| Compound | Space group | Case | Functional | Remark | Result | lab value |
|---|---|---|---|---|---|---|
| calcium oxide CaO | I4/mmm | neutral Li(i), biaxial ε_∥ = +3% on (001), 32 atoms/cell | PBEsol+D3(BJ) | - | calculated width of the largest electronic gap close to E_F 3.455 eV; calculated E_gap (HOMO-LUMO) 0.000 eV | undoped CaO (Fm-3m): band gap 7.0 eV |
| Pb2 Se1 Sn2 Te3 | I4/mmm | - | DFT (PBEsol) | - | ρ_calc 7.401 g/cm³; average nearest-neighbor distance 3.095 Å; cell length a 6.308 Å; c 12.56 Å; average distance from Te to its 6 nearest neighbors 3.164 Å; average distance from Se to its 6 nearest neighbors 3.108 Å | - |
| rock-salt CsCl | Fm-3m | Te(Cl), 1 out of 16 | PW91 | - | total spin magnetic moment of the cell 1 μB; maximum spin magnetic moment on a single atom 0.422 μB | - |
| Ge2 S2 Se1 Sn2 Te1 | Pm | - | rev-vdW-DF2 | - | CBM effective mass 0.48 m_e | - |
| PbCdSSe | P3m1 | (11-20) surface, 6.1 Å film | rVV10 | doubtful: it includes the strain energy of another functional's geometry | γ_surf 0.55 J m-2 | - |
| BiSbSeTe2 | - | sheet | r2SCAN meta-GGA | - | electron affinity χ 4.43 eV | - |
| Al1 As1 Ga3 In1 P4 | Cm | - | B3LYP | - | calculated band-gap energy 2.59 eV | - |
| ruthenium gallium phosphide Ru2GaP | P2_1 | (100) face, d_slab = 4.8 Å | DFT (PBE) | - | average nearest-neighbor distance 2.363 Å; film thickness measured between the outermost atomic centers 3.207 Å; shortest nearest-neighbor distance 2.228 Å | - |